HfSn3O8 [P2/m] / evGW0 / calculated Eg 4.14 eV
TbBiV₂W₂O₁₂ [P2₁, No. 4] / r²SCAN+U (remark: 4f levels left out) / calculated Eg 1.21 eV
In₄Te₇Se₃ [Pm, No. 6] / an optimally tuned hybrid with spin-orbit coupling / calculated Eg 1.68 eV
KTb₂AgSe₄ [Cmcm, No. 63] / HSE (remark: 4f levels left out) / calculated Eg 1.89 eV
BeSiAs₂ [P4̄m2, No. 115], start: r²SCAN / GW (G₀W₀@r²SCAN) / calculated Eg 1.63 eV
K2(NO3)(N3) [Amm2] / r²SCAN+rVV10 / calculated Eg 1.24 eV
CdAlSiAs₃ [Cc, No. 9] / HSEsol / calculated Eg 1.85 eV
CsGaP₂ [P2₁2₁2₁, No. 19] / HSE / calculated Eg 2.48 eV
Te₇S₂ [C2, No. 5] / r²SCAN+rVV10 / calculated Eg 0.50 eV
TiOF [Pmn21] / r²SCAN / calculated Eg 0.45 eV
RuAsSe [P1̄, No. 2] / HSE / calculated Eg 1.54 eV
SrGeO₃ [P1̄, No. 2] / DD-RSH-CAM with spin-orbit coupling / calculated Eg 7.44 eV [expt.: SrGeO3 (cubic perovskite, Pm-3m): band gap 2.7 eV]
SnGeTe₂ [R3m, No. 160] / HSE / calculated Eg 0.66 eV
GeSiO₄ [Cmmm, No. 65] / HSE / calculated Eg 5.39 eV
MgHgSi₂As₄ [I4̄, No. 82] / HSE / calculated Eg 1.49 eV
InGa₂Se₄ [Cc, No. 9] / TASK / calculated Eg 2.64 eV
AgAuSb₂Te₄ [C2/c, No. 15] / HSE / calculated Eg 0.96 eV
Be2AlPSe2 [Cmc21] / HSE / calculated Eg 3.38 eV
Ba₆PbO₈ [Fm3̄m, No. 225] / r²SCAN / calculated Eg 1.39 eV
Ba₂HfTiO₆ [Fm3̄m, No. 225] / HSE / calculated Eg 3.99 eV [expt.: BaHf0.5Ti0.5O3 (alloy, amorphous): optical gap 4.6 eV (film, spectroscopic ellipsometry)]
Tl₂BiInS₄ [R3̄m, No. 166] / HSE / calculated Eg 0.96 eV
Sn₃TeSe₂ [Pnma, No. 62] / HSE / calculated Eg 0.84 eV
Ba₈Hf₇TiO₂₄ [Pm3̄m, No. 221] / DD-r²SCANH with spin-orbit coupling / calculated Eg 5.18 eV
Nb₃O₅F₄ [C2/m, No. 12] / r²SCAN+rVV10 / calculated Eg 0.00 eV
Hg₂ZnTe₃ [Imm2, No. 44] / r²SCAN (remark: without spin-orbit coupling) / calculated Eg 0.13 eV
ZrMoTe₂S₂ [P3̄m1, No. 164] / rev-vdW-DF2 / calculated Eg 0.00 eV
calcium-ferrite-type CaCo₂O₄ / DD-r²SCANH / calculated Eg 3.25 eV
Y₂WO₆ [P321, No. 150] / HSE / calculated Eg 4.77 eV
Ba₂SrO₃ [Immm, No. 71] / G0W0 with spin-orbit coupling / calculated Eg 4.12 eV
ScSI [Pmmn, No. 59] / HSE / calculated Eg 2.64 eV
Ba₂MoO₄ [Immm, No. 71] / r²SCAN+U / calculated Eg 0.00 eV
KHI₂ [P2₁/m, No. 11] / r²SCANh / calculated Eg 4.52 eV